DFT results

* CsCeCdSe3 (space group Cmcm): rVV10 (remark: in its own antiferromagnetic order) net moment 0.00 μB/atom
* Ag2MoO4 (space group Fd-3m): r2SCAN meta-GGA highest phonon at Γ with LO-TO splitting 868 cm⁻¹
* NaYbS2 (space group #166): r²SCANh (remark: in its own antiferromagnetic order) net moment 0.00 μB/atom; vs lab value: saturation moment per atom = 0.4 μB (in a saturating field, in the basal plane, high-field magnetization)
* rutile SnO2 (space group P42/mnm): r²SCAN0 Debye temperature 574 K; vs lab value: Debye temperature = 555 K (single crystal, from elastic constants, from ultrasonic elastic constants)
* rock-salt LiBr (space group Fm-3m): RPBE calculated band gap 4.89 eV; vs lab value: optical gap = 7.2 eV (lowest absorption peak)
* Sc2Co (space group I4/mcm): r2SCAN meta-GGA energy of formation -0.13 eV/atom; vs lab value: formation enthalpy = -80.2 kJ/mol (give or take 0.02, by direct synthesis calorimetry)
* Ca3Cr2Si3O12 (space group #230): r2SCAN meta-GGA cohesive energy 6.16 eV per atom
* VCl3 (space group R-3): r2SCAN meta-GGA cohesive energy 3.76 eV per atom; vs lab value: cohesive energy = 3.76 eV per atom (heats of formation)
* half-Heusler GdPdBi: r²SCAN+rVV10 isotropic shear modulus 42.1 GPa, isotropic Young's modulus 109 GPa, isotropic Poisson's ratio 0.295, elastic constant C11 145 GPa, elastic constant C12 60.3 GPa, elastic constant C13 60.3 GPa; vs lab value: Young's modulus = 102 GPa (half-Heusler, polycrystal, PEM)
* B1 PbTe: LAK isotropic shear modulus 22.6 GPa, isotropic Young's modulus 56.1 GPa, isotropic Poisson's ratio 0.242, elastic constant C11 90.3 GPa, elastic constant C12 9.2 GPa, elastic constant C13 9.2 GPa; vs lab value: shear modulus = 22 GPa (cubic, polycrystal, 293 K, isotropic average from single-crystal data), Young's modulus = 56.9 GPa, Poisson's ratio = 0.28 (rock salt, ultrasonic sound velocity), C11 = 108 GPa (303.2 K, measured by Houston et al.), C12 = 8 GPa (cubic)
* D019 LaAl3: MS2 energy of formation -0.46 eV/atom; vs lab value: formation enthalpy = -176 kJ/mol (powder, direct calorimetry)
* InTe (space group Fm-3m): B3LYP TO phonon at Γ 56.2 cm⁻¹
* SrFe12O19 (space group P63/mmc): B3LYP lattice constant a 5.921 Å, lattice constant c 23.267 Å; vs lab value: a = 5.86, c = 23 Å (magnetoplumbite)
* inverse spinel MgFe2O4 (space group #74): r²SCAN+rVV10 (remark: without LO-TO splitting) top optical phonon 686 cm-1
* half-Heusler TiCoSn: HSE06 hybrid DFT volume 18.0 Å³/atom; vs lab value: volume = 18.08 Å³/atom (diffraction)
* Ti2GeC MAX phase: HSE06 hybrid DFT energy of formation -0.90 eV/atom
* rock-salt CaSe (space group Fm-3m): vdW-DF3-opt2 bulk modulus 52 GPa; vs lab value: bulk modulus = 52 GPa (298 K, isothermal)
* rock-salt NbC (space group #225): DFT-LDA net moment 0.00 μB/atom
* Er (space group P63/mmc): vdW-DF2 bulk modulus 45 GPa; vs lab value: bulk modulus = 41.1 GPa (298 K, isothermal)
* chalcopyrite CdGeAs2: HSE06 hybrid DFT volume 25.4 Å³/atom
* B2 CoAl (space group #221): B3LYP elastic constant C33 266 GPa, elastic constant C44 128 GPa, elastic constant C66 128 GPa
* hcp CrH: r²SCAN0 energy of formation -0.02 eV/atom; vs lab value: formation enthalpy = -6 kJ/mol, or -0.031 eV/atom (298 to 423 K)
* CsGeB3O7 (space group #33): DFT (PBEsol) lattice constant a 9.578 Å, lattice constant b 9.840 Å, lattice constant c 7.013 Å; vs lab value: a = 9.542, b = 9.823, c = 7.009 Å (293 K, diffraction, on the paper's own axes)
* Na2ZnSn2S6 (space group #43), on the r2SCAN+rVV10 structure: DD-RSH-CAM with spin-orbit coupling calculated least direct gap 3.68 eV; vs lab value: band gap = 2.71 eV (orthorhombic)